Computed values

| Compound | Space group | Functional | Result | experiment |
|---|---|---|---|---|
| InMgKP2 | No. 12 | r²SCAN+rVV10 | volume 27.1 Å³ per atom | - |
| KRhS2O8 | No. 12 | DFT-r2SCAN | volume 13.5 Å³ per atom | - |
| 1T-Gd2CCl2 | - | DFT-HSE06 | calculated band gap 1.45 eV | band gap = 0.39 eV (layered trigonal MXene-type, powder, UV-vis-NIR diffuse reflectance) |
| AlCu | No. 8 | DFT-r2SCAN | resistivity times mean free path along worst axis 19.3 ×10⁻¹⁶ Ω m² | - |
| C6H12F6O8S4Sr | C2/c | r²SCAN+rVV10 | electrons per atom (filled shells, H 1s) 0.6; band centre from the valence band top (filled shells, H 1s) -4.77 eV; electrons per atom (filled shells, C 2p) 2.8; band centre from the valence band top (filled shells, C 2p) -5.07 eV; electrons per atom (filled shells, O 2p) 4.9; band centre from the valence band top (filled shells, O 2p) -3.04 eV | - |
| C15H26Br2N2Zn | No. 1 | r²SCAN+rVV10 | shear modulus 5.7 GPa; Young's modulus 14.9 GPa; Poisson ratio 0.30; density 1.88 g/cm³; hydrostatic bulk modulus 12.3 GPa; universal anisotropy index 2.5 | - |
| Np3NaCs3S8 | No. 166 | r²SCAN+rVV10 | field gradient Vzz (Cs) -13.3 ×10²¹ V/m²; field gradient's asymmetry (Cs) 0.72; quadrupole coupling size (Cs) 1.10 MHz; highest NQR line (Cs) 0.223 MHz; field gradient Vzz (Na) 0.43 ×10²¹ V/m²; field gradient's asymmetry (Na) 0.01 | - |
| Rb2As2P | No. 69 | r²SCAN+rVV10 | electron density of states mass 1.1 m_e; effective density of conduction states at 300 K 2.9e+19 per cm³; distance to the next conduction band 0.27 eV; hole mass 0.68 m_e; hole density of states mass 0.71 m_e; effective density of valence states at 300 K 1.5e+19 per cm³ | - |